Calculations on B3Ta3N8 (P-6) with GGA-PBEsol yield a calculated density of 7.314 g/cm³, an avg. NN distance rNN of 1.685 Å, a lattice parameter a of 7.610 Å, a lattice constant c of 3.112 Å and a mean distance between the tantalum site and the 4 closest atoms of 1.923 Å. Calculations on TaNbAsSb (Pc) with RPBE yield a theoretical energy gap of 0.00 eV. Calculations on MnO (C2/m) with GGA-PBE yield a V/N of 10.6 Å^3/atom. Experiment gives MnO (Fm-3m) a volume of 11.02 Å³/atom (diffraction). Calculations on PbCaRu2O6 (I-42m) with GGA-PBE yield a V/N of 12.2 Å^3/atom. With GGA-PBE, we obtain for Ru2Al9 (P21/c) (at 1.5 GPa) a V/N of 16.3 Å^3/atom. With HSE06@PBE, we obtain for a 2D form of InSe (under an in-plane biaxial strain of -1.5%) a theoretical energy gap of 2.30 eV. With GGA-PBE, we obtain for ordered Si0.5Ge0.5 (Pnma) a lattice parameter a of 6.527 Å, a unit-cell edge length b of 3.949 Å, a lattice constant c of 6.844 Å, a calculated density of 3.792 g/cm³, an avg. NN distance rNN of 2.403 Å and a minimum first-shell distance around Si of 2.381 Å. Calculations on Bi2CoNiO6 (P4mm) with GGA-PBEsol yield a theoretical energy gap of 0.00 eV. Calculations on In4Al2N3Sb3 (Cm) with SevenNet-l3i5 (machine-learned potential) yield a V/N of 21.7 Å^3/atom. Calculations on CaSrTi2O6 (Pmm2) (+1.5% uniaxial strain parallel to [100]) with MACE-MPA-0 (machine-learned potential) yield a strain energy of 1.724 meV/atom and a uniaxial stress (tension positive) of 3.039 GPa. With mBJ, we obtain for LaYIn2O6 (P3m1) (remark: doubtful) a harmonic average of the effective mass of holes over crystal directions of 5.804 m0. With HSE06@PBE, we obtain for ordered AlP0.5As0.5 (Cm) (in the Ga2PAs lattice) a theoretical direct gap Eg,dir of 2.414 eV.